Q: What does DFT-r2SCAN give for TaCrMo2N4 (space group P-6m2, No. 187) ([11-20] axis strained uniaxially by -1.5%)?
A: The computed E_gap is 0.0 eV.

Q: What does DFT-PBE give for L10 PtPd (space group P4/mmm) (remark: without LO-TO splitting)?
A: The top zone-centre optical mode is 200 cm⁻¹.

Task: estimate the DFT-PBEsol result for Pt3Zn3Sb2 (space group Pmm2, No. 25) (under 2 GPa).
Answer: volume per atom 17 Å³ per atom

Task: estimate the DFT-PBE result for Mn3Ni3Sn2 (space group Pm, No. 6) ([100] axis strained uniaxially by +1.2%).
Answer: lattice parameter along the a axis 5.497 Å, b-axis lattice constant 4.349 Å, unit cell dimension c 5.472 Å, crystal density 8.415 g cm⁻³, average distance from each atom to its closest neighbor 2.556 Å and minimum distance from Mn to its nearest neighbors 2.478 Å

Q: What does rSCAN give for rock-salt CdS?
A: The computed E_gap is 0.7 eV.
As measured, CdS (phase not stated) has a band gap of 2.4 eV (bulk crystal).

Q: What does DFT (LDA) give for TiSiP2I2 (space group Pm, No. 6) (under 1 GPa)?
A: The mean density of states in a window of roughly ±0.2 eV centred on EF is 0.317 states/eV per atom.

Task: estimate the GW (G0W0 from PBE) result for half-Heusler LiMgP (space group F-43m) (+0.5% uniaxial strain along [110]).
Answer: computed direct band gap 3.438 eV

Task: estimate the rev-vdW-DF2 result for SiGe5Sb8 (space group Pm, No. 6).
Answer: mean density of states in a window of roughly ±0.4 eV centred on EF 0.362 states/eV per atom

Q: What does PBE+D3(BJ) give for Mg7PbSe6Te2 (space group Amm2, No. 38) ([001] axis strained uniaxially by -2.4%)?
A: The E_strain is 0.978 meV atom⁻¹ and the uniaxial stress σ (positive in tension) is -0.363 GPa.

Q: What does DFT-PBEsol give for KLaSn2O6 (space group P4/mmm, No. 123) ([001] axis strained uniaxially by +1%)?
A: The lattice parameter along the a axis is 4.040 Å, the unit cell dimension c is 8.267 Å, the crystal density is 6.294 g cm⁻³, the average distance from each atom to its closest neighbor is 2.193 Å, the minimum distance from Sn to its nearest neighbors is 2.032 Å and the longest center-to-vertex distance in the Sn coordination polyhedron is 2.101 Å.

Task: estimate the DFT-PBE result for cubic Co3Se4.
Answer: volume per atom 17 Å³ per atom
Experiment gives Co3Se4 (C2/m) a volume of 16.40 Å³/atom (diffraction).

Task: estimate the DFT-r2SCAN result for Sc2RuFeO6 (space group R3, No. 146).
Answer: maximum atom-resolved spin moment 3.952 Bohr magnetons

Task: estimate the DFT (LDA) result for SnMoS4 (space group P2/m, No. 10).
Answer: volume per atom 19 Å³ per atom

Task: estimate the HSE06@PBE result for SrGeO3 (space group R32, No. 155).
Answer: computed E_gap 2.8 eV
In experiments on SrGeO3 (cubic perovskite, Pm-3m), the band gap is 2.7 eV.

Q: What does DFT-PBE give for CuAu-I GaAlAs2 (ε_biax = -2% in the (001) plane)?
A: The computed direct band gap is 0.942 eV.

Q: What does PBE+D3 give for Li5AsO (space group F-43m)?
A: The me* is 0.09 m₀.